First-principles data

r2SCAN meta-GGA predicts that Pb3O4 (P42/mbc) has a volume per atom of 18.8 Å³ per atom. Experiment gives Pb3O4 (P42/mbc) a volume of 18.20 Å³/atom (293 K, diffraction).